crystal, space group, case, expt., theory, remark, result
MgMnSi, P4/nmm, -1.2% uniaxial strain along [001], -, HSE06, -, theoretical energy band gap 0.0 eV
C9H11ClN2O, P-1, at a pressure of 0.5 GPa, "C9H11ClN2O (P-1) at ambient pressure: volume 10.41 Å³/atom (293 K, diffraction)", r2SCAN+D3(BJ), -, volume per atom 9 Å^3/atom
HgSnSTe, R3m, -, -, r2SCAN, -, enthalpy of formation -0.2 eV atom⁻¹
HfC12, Fm-3m, -, -, r2SCAN, -, density of states N(E) averaged over approximately EF ± 0.4 eV 0.366 states/eV per atom
Fe5GaCd2, P4/mmm, using the Fe5GaAl2 cell parameters, -, PBEsol, -, density of states N(E) averaged over approximately EF ± 0.4 eV 0.852 states/eV per atom; spin polarization near the Fermi level -37.51 %; maximum spin magnetic moment on a single atom 2.433 μB
RbCr5S8, C2/m, +1.5% biaxial strain parallel to (001), -, PBEsol, doubtful: the gap is so narrow that the bands may be crossed or inverted, theoretical energy band gap 0.1 eV
elpasolite Cs2KGaF6, -, +3% strain applied along the [001] axis, -, HSE06, -, volume per atom 19 Å^3/atom
LiNi2Al, P4/mmm, -, -, SevenNet-l3i5 (machine-learned potential), -, enthalpy of formation -0.4 eV atom⁻¹